{"compound": "MnAl", "space_group": "P4/mmm", "system": "at 10 GPa", "method": "HISS", "remark": "doubtful", "lowest optical phonon at the zone centre (negative if imaginary) [cm⁻¹]": 322.1}
{"compound": "O8 Sr6 Zr1", "space_group": "Fm-3m, no. 225", "system": "P = 2 GPa", "method": "r²SCAN", "lowest optical phonon at the zone centre (negative if imaginary) [cm⁻¹]": 72.81, "mean lattice thermal conductivity at 300 K [W/(m K)]": 6.109, "mean lattice thermal conductivity at 300 K with a single isotope of each element [W/(m K)]": 6.129}
{"compound": "Ir2 Mg1 Ta1", "space_group": "Pmmm, no. 47", "method": "HSE06", "lowest optical phonon at the zone centre (negative if imaginary) [cm⁻¹]": 96.42}
{"compound": "La2Ru2GeSi", "space_group": "P4mm", "system": "at 4 GPa", "method": "r²SCAN", "lowest optical phonon at the zone centre (negative if imaginary) [cm⁻¹]": 100.1}
{"compound": "alpha-quartz GeO2", "system": "(0001)-plane biaxial strain: -1.5%", "method": "r²SCAN", "lowest optical phonon at the zone centre (negative if imaginary) [cm⁻¹]": 127.3, "mean electronic relative permittivity": 2.990, "long-wavelength refractive index (mean over directions)": 1.729, "birefringence (extraordinary less ordinary index)": 0.037, "expt.": "unstrained GeO2 (P42/mnm): electronic permittivity = 4.1 (in the basal plane); unstrained GeO2 (hexagonal, P3121): size of the birefringence = 0.04; unstrained GeO2 (quartz, P3121): refractive index = 1.735"}
{"compound": "Nb1 O5 V1", "space_group": "P4/nmm, no. 129", "system": "P = 6 GPa", "method": "PBEsol", "lowest optical phonon at the zone centre (negative if imaginary) [cm⁻¹]": -96.57}
{"compound": "TaPt", "space_group": "Pmma", "system": "+2% uniaxial strain along [001], other dimensions held", "method": "MACE-MPA-0 (machine-learned potential)", "lowest optical phonon at the zone centre (negative if imaginary) [cm⁻¹]": 29.91}
{"compound": "Lu1 O2 S1 Sc1", "space_group": "P4mm, no. 99", "system": "same cell size and shape as LaScO2S", "method": "r²SCAN", "lowest optical phonon at the zone centre (negative if imaginary) [cm⁻¹]": 50.40, "mean electronic relative permittivity": 4.619, "long-wavelength refractive index (mean over directions)": 2.149, "birefringence (extraordinary less ordinary index)": -0.004}
{"compound": "Ag1 Na1 Si1 Te4 Zn1", "space_group": "I-4, no. 82", "method": "PBEsol", "lowest optical phonon at the zone centre (negative if imaginary) [cm⁻¹]": 12.96}
{"compound": "Au1 Mo1 Pt1 Ta1", "space_group": "Pmmm, no. 47", "system": "same cell size and shape as TaMoRhPt", "method": "PET-OMat-S (machine-learned potential)", "lowest optical phonon at the zone centre (negative if imaginary) [cm⁻¹]": 100.6}
{"compound": "Ag3 Bi1 Cd2 O6", "space_group": "C2/m, no. 12", "system": "(010)-plane biaxial strain: -3%", "method": "r²SCAN", "lowest optical phonon at the zone centre (negative if imaginary) [cm⁻¹]": 33.82}
{"compound": "Os1 P4 Ru1", "space_group": "P2/m, no. 10", "method": "r²SCAN", "lowest optical phonon at the zone centre (negative if imaginary) [cm⁻¹]": 177.8, "mean lattice thermal conductivity at 300 K [W/(m K)]": 35.09, "mean lattice thermal conductivity at 300 K with a single isotope of each element [W/(m K)]": 36.66}
{"compound": "Ag1 Cu3 In1", "space_group": "Cm, no. 8", "system": "P = 5 GPa", "method": "PBEsol", "lowest optical phonon at the zone centre (negative if imaginary) [cm⁻¹]": 102.9}
{"compound": "Bi2 O6 Pb1 Ti1", "space_group": "R3, no. 146", "system": "same cell size and shape as PbBi2ZrO6", "method": "HSE06", "lowest optical phonon at the zone centre (negative if imaginary) [cm⁻¹]": 54.29}
{"compound": "Cl6 Na2 Pb1 Sn1", "space_group": "R3, no. 146", "method": "HSE06", "lowest optical phonon at the zone centre (negative if imaginary) [cm⁻¹]": 53.36}
{"compound": "Al2 Sc3 Zn1", "space_group": "P4/mmm, no. 123", "system": "(110)-plane biaxial strain: -1.5%", "method": "MACE-MPA-0 (machine-learned potential)", "lowest optical phonon at the zone centre (negative if imaginary) [cm⁻¹]": 115.2}